Calculated properties

Compound	Symmetry	System	Method	Remark	Result	experiment
SnAsF	#156	-	optB88-vdW	doubtful	lowest optical phonon at the zone centre (negative if imaginary) -142.2 cm⁻¹	-
CrO3	Ama2	-	PBE+D3(BJ)	-	longest distance from O to its first shell of neighbours 1.756 Å	-
MoReS$_4$	#164	-	LDA	-	density of states within about 0.4 eV of the Fermi level 0.451 states/eV per atom	-
Mg$_3$Ag$_2$Se$_4$	#215	-	PET-OMat-S (machine-learned potential)	-	formation energy -0.81 eV/atom	-
Pb$_8$S$_6$SeTe	#166	-	PET-OMAD-S (machine-learned potential)	-	volume 26.9 Å³/atom	-
Ir$_2$Co$_3$Ni	#12	under uniaxial strain of -1.2% in the [001] direction	PBEsol	-	longest distance from Ir to its first shell of neighbours 2.633 Å; mean transverse strain 0.311 %	-
TaW2	Fmmm	-	PW91	-	density of states within about 0.2 eV of the Fermi level 0.456 states/eV per atom; mean Fermi velocity 7.575 10⁵ m/s	-
GaAl$_3$As$_4$	#9	-	PET-OMAD-S (machine-learned potential)	-	energy relative to the Cm order with 42% unlike pairs 0.001 meV/atom	-
Zn$_3$In$_2$O$_6$	#156	-	PBE+D3(BJ)	-	computed smallest direct gap 0.608 eV	Zn3In2O6 (lamellar, wurtzite-type ZnO slabs interspersed with InO3 lamella, R-3m): band gap = 2.6 eV
C14 Laves phase TiFe2	P63/mmc	-2% biaxial strain in the (11-20) plane	PBEsol	-	volume 11.6 Å³/atom	unstrained TiFe2 (P63/mmc): volume = 12.89 Å³/atom (diffraction)
Mg$_3$Zn$_2$Cd$_3$Se$_8$	#6	with the lattice vectors of Mg$_3$Zn$_2$Cd$_3$S$_8$	r2SCAN	-	mean distance to the nearest neighbour 2.473 Å; mean distance from the Se site to its 4 nearest neighbours 2.593 Å	-
TaTi3Si4	Pmmm	-	PET-OMAD-S (machine-learned potential)	without LO-TO splitting	highest zone-center phonon 394 cm-1	-
CdCu$_3$S$_4$	#156	-	PET-OMat-S (machine-learned potential)	-	bulk modulus 72 GPa	-
Zr4HfO10	Immm	at 6 GPa	r2SCAN	-	longest distance from Zr to its first shell of neighbours 2.189 Å; change in volume -2.181 %	-
ZnSiN$_2$	#160	-0.8% isotropic strain within the (0001) plane	HSE06@PBE	-	computed smallest direct gap 2.251 eV	-
MnSnBi	#69	(010) in-plane biaxial strain of -2.25%, no out-of-plane cell relaxation	LDA	-	magnetic moment 0.93 μB/atom	-
AlMoN$_2$	#164	with the lattice vectors of CrMoN$_2$	revPBE	-	density of states within about 0.2 eV of the Fermi level 0.281 states/eV per atom; mean Fermi velocity 6.185 10⁵ m/s	-
Ti$_2$N$_2$O	#9	-	revTPSS	doubtful: it includes the strain energy of another functional's geometry	formation energy -1.80 eV/atom	-
Pb2ZrTiO6	Amm2	-	r2SCAN+rVV10	doubtful	hole mass (harmonic mean over directions) 0.613 m_e	-
K$_2$Fe$_4$Zn$_2$O$_7$	#136	-	PBE+U	-	largest spin moment on one atom 3.680 μB	-
CdHgTe$_2$	#187	initialized in the P-6m2 phase	PBE+D3(BJ)	doubtful: it relaxed to a cell whose proportions differ from the given one's by over 8%	volume 34.3 Å³/atom	-
PbSe	-	ultrathin sheet, strained +1.2% along both in-plane axes	GFN1-xTB (tight binding)	-	energy relative to the unstrained cell 3.739 meV/atom; mean in-plane stress, positive in tension 1.158 N/m	-
KMnV2O7	P2/c	-	PBE+U	-	magnetic moment 0.36 μB/atom	-
PtPdSe$_4$	#14	-	rev-vdW-DF2	-	lattice constant a 5.924 Å; lattice constant b 7.792 Å; lattice constant c 5.788 Å; density 7.675 g/cm³; mean distance to the nearest neighbour 2.448 Å; β of the conventional cell 90.10 °	-